Simulation summary

trigonal HfV2SSe5 in P3m1, at the lattice parameters of HfZr2SSe5
functional: HSE12
calculated band gap: 0.00 eV

BaGeAs2O8 in C2/m
functional: LC-ωPBE
calculated band gap: 10.69 eV

Zr2WTi2C5 in R-3m
functional: DFT (r2SCAN)
calculated band gap: 0.00 eV

Nb5CoRu5Pt in Imm2
functional: DFT (PBEsol)
calculated band gap: 0.00 eV

monoclinic Hf2SnSe6 in C2/m
functional: B3PW91
calculated band gap: 1.32 eV

trigonal ZrSiC2 in P3m1, +2% (0001) biaxial strain
functional: DFT (PBEsol)
calculated band gap: 0.58 eV

tetragonal AgNbWO6 in P-421m
functional: DD-r²SCANH
calculated band gap: 4.10 eV

tetragonal Zr2Pd2InP in I-42d, +0.75% (100) biaxial strain
functional: hybrid DFT (HSE06)
calculated band gap: 0.65 eV

cubic Sr2HfMoO6 in Fm-3m, at the lattice parameters of Ba2HfMoO6
functional: PBEsol+SOC
calculated band gap: 0.00 eV

hexagonal Nb2AuC in P63/mmc, +3% (11-20) biaxial strain
functional: DFT-LDA
calculated band gap: 0.00 eV

monoclinic NiC2N2SeS in Cm, uud state
functional: revM06
calculated band gap: 5.03 eV

monoclinic Al5BNP3As2 in Pm, -1% (100) biaxial strain
functional: DFT (PBEsol)
calculated band gap: 0.00 eV

trigonal La3Y2AlO9 in P3m1
functional: M11
calculated band gap: 9.72 eV

tetragonal In3Ga2As3Sb2 in I-4m2, -2.4% strain along [100], no Poisson relaxation
functional: TM
calculated band gap: 0.00 eV

monoclinic Pb2Sn2HgS5 in Cm, Cm configuration, 62% heteroatomic pairs
functional: mBEEF
calculated band gap: 0.86 eV

La2Ni3MnGa4 in P-4m2
functional: DFT (r2SCAN)
calculated band gap: 0.00 eV

tetragonal ZrIrAs in P4/nmm
functional: hybrid DFT (HSE06)
calculated band gap: 0.00 eV

Ag2InSeS2 in Cc, +3% biaxial strain in the (001) plane
functional: hybrid DFT (HSE06)
calculated band gap: 0.00 eV

trigonal Sn4SSe6Te in P3m1
functional: r²SCAN+D3(BJ)
calculated band gap: 0.00 eV

monoclinic HfNb2MoC4 in C2/m, +1.5% strain along [001], no Poisson relaxation
functional: hybrid DFT (HSE06)
calculated band gap: 0.00 eV

hexagonal KSnAs in P63mc, at the lattice parameters of KSnSb
functional: GW (G0W0@PBE)
calculated band gap: 0.39 eV
lab value: unstrained KSnAs (P63mc): optical gap = 0.65 eV (from a Tauc plot for an indirect gap, at an unstated temperature, by diffuse reflectance)

tetragonal SrCuSCl in P4/nmm
functional: CAM-B3LYP
calculated band gap: 5.20 eV

tetragonal Ni12AlBi3 in P4/mmm
functional: HSEsol
calculated band gap: 0.00 eV

monoclinic BaSbAs2 in C2/m, +6.75% [010]/[100] shear strain
functional: hybrid DFT (HSE06)
calculated band gap: 0.00 eV

monoclinic SeO2 in C2/c
functional: revTPSS
calculated band gap: 2.80 eV

rhombohedral MgAl2GeO6 in R-3
functional: DFT (r2SCAN)
calculated band gap: 5.48 eV

orthorhombic Re5Ag3 in Cmm2
functional: r²SCAN+SOC
calculated band gap: 0.00 eV

tetragonal CaAl2Te4 in I422, (110) biaxial strain, ε∥ = +3%, ε⊥ = 0
functional: CAM-B3LYP
calculated band gap: 4.67 eV

monoclinic CuNCO in P21/m, +1.5% (001) biaxial strain
functional: HSE06+D3
calculated band gap: 4.51 eV

tetragonal SrCaMg2Cu4 in P4/mmm
functional: hybrid DFT (HSE06)
calculated band gap: 0.00 eV

Pb5ZnSe6 in C2/m
functional: EV93
calculated band gap: 0.99 eV

cubic CaTiF6 in Fm-3m, -1% (001) biaxial strain
functional: DFT (PBEsol)
calculated band gap: 4.90 eV